At the r2SCAN+rVV10 level, Cs₂PbCe₂Se₆ (No. 12) shows an energy of formation of -1.6 eV per atom.
Measurements on MgAgSb (I-4c2) find a volume of 22.27 Å³/atom (diffraction). According to r2SCAN meta-GGA, beta-MgAgSb has a volume of 22 Å³ per atom.